Calculated properties

Task: estimate the GGA-PBEsol result for orthorhombic Ba2Ge4Ni2SbSn in Amm2, no. 38 (on the lattice of Ba2Pt2SnSbGe4) (remark: without LO-TO splitting).
Answer: highest optical phonon frequency at Γ 178 cm^-1

Q: What does GGA-PBEsol give for trigonal strontium magnesium nitride SrMg2N2 in P-3m1, no. 164 (remark: without LO-TO splitting)?
A: The highest optical phonon frequency at Γ is 487 cm^-1.

Q: What does r2SCAN meta-GGA give for Rb2ZnSnTe4 in I-42m (on the lattice of Rb2ZnGeTe4) (remark: without LO-TO splitting)?
A: The highest optical phonon frequency at Γ is 204 cm^-1.

Q: What does GGA-PBEsol give for orthorhombic intermetallic TaNbMn in Imma, no. 74 (remark: without LO-TO splitting)?
A: The highest optical phonon frequency at Γ is 369 cm^-1.

Q: What does r2SCAN meta-GGA give for cubic intermetallic Fe7Ga in Fm-3m, no. 225 (remark: without LO-TO splitting)?
A: The highest optical phonon frequency at Γ is 316 cm^-1.

Q: What does GGA-PBEsol give for trigonal Mg3Mn3Se4Te2 in P3m1, no. 156 (remark: not the ground state; without LO-TO splitting)?
A: The highest optical phonon frequency at Γ is 288 cm^-1.

Task: estimate the GGA-PBEsol result for rhombohedral intermetallic Sc4Au3In in R-3m, no. 166 (at 3 GPa) (remark: without LO-TO splitting).
Answer: highest optical phonon frequency at Γ 232 cm^-1

Q: What does MACE-MPA-0 (machine-learned potential) give for YRu2SiP in I4mm (on the lattice of YFe2SiP) (remark: without LO-TO splitting)?
A: The highest optical phonon frequency at Γ is 459 cm^-1.

Task: estimate the PET-OMat-S (machine-learned potential) result for tetragonal Cl2MnO2Sr2 in I4/mmm, no. 139 (+1.6% uniaxial strain along [001], other dimensions held) (remark: without LO-TO splitting).
Answer: highest optical phonon frequency at Γ 498 cm^-1

Q: What does SevenNet-0 (machine-learned potential) give for BaMgIn3 in I-4m2 (-1% biaxial strain in the (001) plane) (remark: without LO-TO splitting)?
A: The highest optical phonon frequency at Γ is 167 cm^-1.

Q: What does PET-OMAD-S (machine-learned potential) give for orthorhombic intermetallic CrIr in Pmma, no. 51 (remark: without LO-TO splitting)?
A: The highest optical phonon frequency at Γ is 290 cm^-1.

Task: estimate the PET-OMat-S (machine-learned potential) result for hexagonal intermetallic ZrPdGa in P-6m2, no. 187 (remark: without LO-TO splitting).
Answer: highest optical phonon frequency at Γ 214 cm^-1

Task: estimate the r2SCAN+rVV10 result for hexagonal tin zinc selenide SnZnSe2 in P63mc, no. 186 (remark: without LO-TO splitting).
Answer: highest optical phonon frequency at Γ 249 cm^-1

Q: What does optB88-vdW give for tetragonal indium gallium aluminum antimonide InGa2AlSb4 in P-42m, no. 111 (+2% biaxial strain in the (001) plane, other dimensions held) (remark: without LO-TO splitting)?
A: The highest optical phonon frequency at Γ is 273 cm^-1.

Task: estimate the r2SCAN meta-GGA result for trigonal indium aluminum phosphide InAlP2 in P3m1, no. 156 (remark: without LO-TO splitting).
Answer: highest optical phonon frequency at Γ 417 cm^-1

Q: What does MACE-MPA-0 (machine-learned potential) give for tetragonal Ag2I4Te in I4/m, no. 87 (remark: without LO-TO splitting)?
A: The highest optical phonon frequency at Γ is 131 cm^-1.

Task: estimate the SevenNet-0 (machine-learned potential) result for trigonal rubidium lanthanum mercury bromide RbLaHgBr6 in P312, no. 149 (at 1 GPa) (remark: without LO-TO splitting).
Answer: highest optical phonon frequency at Γ 149 cm^-1

Q: What does r2SCAN meta-GGA give for CuAl2-type NiTa2 in I4/mcm, no. 140 (+1% biaxial strain in the (100) plane) (remark: without LO-TO splitting)?
A: The highest optical phonon frequency at Γ is 332 cm^-1.

Measurements on InTaO4 (P2/c) find a highest zone-centre phonon of 829 cm⁻¹ (powder, Raman scattering).
Task: estimate the GGA-PBEsol result for orthorhombic indium orthotantalate in Pnc2, no. 30 (remark: without LO-TO splitting).
Answer: highest optical phonon frequency at Γ 833 cm^-1

Q: What does PET-OMAD-S (machine-learned potential) give for δ-Al3Pd2 in P-3m1, no. 164 (at 3 GPa) (remark: without LO-TO splitting)?
A: The highest optical phonon frequency at Γ is 351 cm^-1.

Q: What does HSE06 hybrid DFT give for tetragonal intermetallic HfTiMoPt in P4mm, no. 99 (remark: doubtful: differences from other cells or methods may come from unequal k-meshes, smearings or other settings; without LO-TO splitting)?
A: The highest optical phonon frequency at Γ is 281 cm^-1.

Q: What does SevenNet-0 (machine-learned potential) give for trigonal CSiSn in P-3m1, no. 164 (-3% uniaxial strain along [1-100]) (remark: without LO-TO splitting)?
A: The highest optical phonon frequency at Γ is 1218 cm^-1.

Task: estimate the r2SCAN+D3(BJ)-ATM result for tetragonal Br4CsGeRb in I4mm, no. 107 (-1% biaxial strain in the (110) plane) (remark: without LO-TO splitting).
Answer: highest optical phonon frequency at Γ 137 cm^-1

Task: estimate the BEEF-vdW result for TlBiSe2 in R3m (remark: without LO-TO splitting).
Answer: highest optical phonon frequency at Γ 143 cm^-1

Task: estimate the GGA-PBEsol result for cubic zirconium vanadium oxide Zr3VO in Pm-3m, no. 221 (remark: without LO-TO splitting).
Answer: highest optical phonon frequency at Γ 547 cm^-1

Task: estimate the r2SCAN meta-GGA result for rhombohedral B6Ge in R-3m, no. 166 (remark: without LO-TO splitting).
Answer: highest optical phonon frequency at Γ 976 cm^-1

Task: estimate the optB88-vdW result for rhombohedral intermetallic Ti2W3 in R-3m, no. 166 (remark: without LO-TO splitting).
Answer: highest optical phonon frequency at Γ 267 cm^-1

Q: What does HSE06 hybrid DFT give for tetragonal intermetallic Zr4AgGa in I422, no. 97 (remark: without LO-TO splitting)?
A: The highest optical phonon frequency at Γ is 271 cm^-1.

Q: What does GGA-PBEsol give for orthorhombic strontium lead selenide SrPb3Se4 in Cmmm, no. 65 (remark: without LO-TO splitting)?
A: The highest optical phonon frequency at Γ is 149 cm^-1.

Q: What does PET-OMat-S (machine-learned potential) give for cubic intermetallic IrNi7 in Fm-3m, no. 225 (remark: without LO-TO splitting)?
A: The highest optical phonon frequency at Γ is 291 cm^-1.

Task: estimate the PET-OMat-S (machine-learned potential) result for Ag4Zn2Ge in Cmmm (remark: without LO-TO splitting).
Answer: highest optical phonon frequency at Γ 185 cm^-1

Task: estimate the HSE12s result for NbNiSn in F-43m (at 1.5 GPa) (remark: without LO-TO splitting).
Answer: highest optical phonon frequency at Γ 229 cm^-1